Crystal  Symmetry  System  Theory  Remark  Result  experiment
tetragonal BaMg3In  No. 107  -  r²SCAN  -  share of sunlight that a flat surface absorbs 39 %; plasmonic quality −ε1/ε2 at 250 nm 1.24; reflectance at 250 nm 58 %; transmittance of daylight through a film 10 nm thick 30 %; contrast of the reflectance between polarisations at 250 nm 12 points; ratio of the second-greatest to the greatest of the three principal plasma energies 0.80  -
tetragonal Zr3TiO8  No. 121  -  DD-r²SCANH with spin-orbit coupling  -  excess of the least direct gap over the band gap by DD-r2SCANH 0.10 eV  -
Mg2W3O8  P63mc  -  r²SCAN  -  magnetic moment 0.00 μB/atom  -
tetragonal BaSr2TiO5  No. 123  -  r²SCAN  -  electronic permittivity 4.33; lowest optical vibration at Γ 72 cm⁻¹; highest vibration at Γ, with the longitudinal shift 682 cm⁻¹; mean frequency of the polar vibrations 108 cm⁻¹  -
tetragonal PbPdF4  No. 140  -  r²SCAN  -  bulk modulus 75 GPa  -
triclinic Sc2Mo3GaSi3  No. 2  -  r²SCAN  -  volume 15.8 Å³/atom  -
cubic HfOsBe2  No. 225  -  r²SCAN  -  density 12.79 g/cm³; energy above competing phases 336 meV/atom; cohesive energy 5.77 eV/atom; states at Fermi level 0.56 per eV per atom  -
hexagonal BaLaO(BO3)  No. 187  -  r²SCAN  -  density 5.27 g/cm³; energy above competing phases -2 meV/atom; cohesive energy 6.63 eV/atom  -
cubic NaAgSb  No. 216  -  r²SCAN  -  magnetic moment 0.00 μB/atom  -
hexagonal CaAlSi  No. 187  -  r²SCAN  -  share of sunlight that a flat surface absorbs 56 %; plasmonic quality −ε1/ε2 at 300 nm 0.49; reflectance at 300 nm 55 %; transmittance of daylight through a film 10 nm thick 41 %  -
DyS  Fm-3m  -  r²SCAN  -  density 7.76 g/cm³; states at Fermi level 0.42 per eV per atom  -
Pt3Cd2Zn  P4/mmm  -  r²SCAN  -  magnetic moment 0.00 μB/atom  -
orthorhombic Zn2TaN3  No. 36  -  r²SCAN  -  magnetic moment 0.00 μB/atom  -
cubic LuPtSn  No. 216  -  r²SCAN  -  phonon-limited resistivity at 300 K along the best direction in r2SCAN 32.46 μΩ cm; ratio of the highest to the lowest resistivity by direction in r2SCAN 1; phonon-limited resistivity at 77 K by Ziman's formula in r2SCAN 6.40 μΩ cm; rise of the phonon-limited resistivity with temperature at 300 K in r2SCAN 0.35 % per K; Drude lifetime of the electrons at 300 K 7.6 fs; plasma energy in r2SCAN 4.47 eV  -
orthorhombic Ba3ZnMoO7  No. 63  -  an independent-particle absorption spectrum (r²SCAN, shifted to HSE06's gap)  -  birefringence at 589 nm 0.001; refractive index at 589 nm 2.25; theoretical height of the onset of absorption above the band gap 0.25 eV  -
tetragonal RaPb2F6  No. 139  -  HSE06  -  theoretical band gap 5.33 eV  -
cubic Cs2KLaCl6  No. 225  -  time-dependent LDA  -  main peak of electron energy loss by TDDFT 22.5 eV  -
monoclinic Ba2TaN3  No. 15  -  HSE06  -  theoretical least direct gap 2.99 eV  -
hexagonal RaIn2Sb2  No. 187  -  r²SCAN+rVV10  -  theoretical band gap 0.00 eV  -
trigonal KNaTeO3  No. 147  -  r²SCAN  -  theoretical Kane energy of the transition across the least direct gap 0.90 eV  -
tetragonal Cs2AgGeBr2Cl4  No. 139  -  r²SCAN+rVV10  -  formation energy -1.43 eV/atom  -
monoclinic trizinc diborate  -  -  r²SCAN  or more  hole mass in the heaviest direction 50 mₑ  -
tetragonal indium antimonate  No. 109  -  r²SCAN+rVV10  -  density 6.83 g/cm³; energy above competing phases 40 meV/atom; cohesive energy 4.56 eV/atom  InSbO4 (tetragonal, P42/mnm): density 6.89 g/cm³ (calculated from lattice parameters)
orthorhombic Sc2NiAs  No. 38  -  r²SCAN  -  formation energy -1.00 eV/atom  -
gamma′-GaSe  R-3m  -  the Wannier-Mott model (on r²SCAN's masses and permittivity)  -  radius of the exciton by the Wannier-Mott model 38.3 Å; binding energy of the exciton by the Wannier-Mott model 0.028 eV  -
orthorhombic Hf3ReRu2Si3  No. 38  -  r²SCAN+rVV10  -  highest plasma frequency of any direction 5.17 eV; difference between the highest and the lowest plasma frequency 3.43 eV  -
monoclinic NaBa3SiSb  No. 11  -  r²SCAN+rVV10  -  formation energy -0.73 eV/atom  -
tetragonal selenium(IV) bromide  No. 139  -  r²SCAN+D4  -  volume 29.4 Å³/atom  SeBr4 (P31c): volume 34.18 Å³/atom (diffraction)
beta-gallium sesquiselenide  No. 9  -  HSE06  -  magnetic moment 0.00 μB/atom  -
trigonal RaAcAu3Pb  No. 156  wavelength: 633, thickness: 10  r²SCAN  -  chroma C* 7; share of sunlight that a flat surface absorbs 43 %; share of daylight that a film 10 nm thick passes 32 %; width of the hyperbolic range of photon energy 0.00 eV  -
LiMgSCl  Pmn21  -  r²SCAN, for one domain at 0 K  -  size of the longitudinal piezoelectric coefficient d along c 15.1 pC/N  -
trigonal SrCu2CdCl6  No. 149  -  r²SCAN+D3  -  magnetic moment 0.00 μB/atom  -